Measurements on Ru (P63/mmc) find a volume of 13.57 Å³/atom (diffraction). At the vdW-DF2 level, Ru (Fm-3m) shows a volume of 15 Å³/atom.